Computed values

Task: estimate the DFT (PBEsol) result for AlB2P3 [I-4m2].
Answer: bulk modulus 132 GPa

Q: What does PET-OMat-S (machine-learned potential) give for YS [Fm-3m] (on the lattice of YSe)?
A: The bulk modulus is 49 GPa.
In experiments on unstrained YS (Fm-3m), the bulk modulus is 96.95 GPa (single crystal, from ultrasonic single-crystal elastic constants).

Q: What does DFT (PBEsol) give for tetragonal ordered AlAs0.5Sb0.5 [P-4m2]?
A: The bulk modulus is 62 GPa.

Task: estimate the PET-OMAD-S (machine-learned potential) result for tetragonal Al2InN2Sb [I-4m2].
Answer: bulk modulus 104 GPa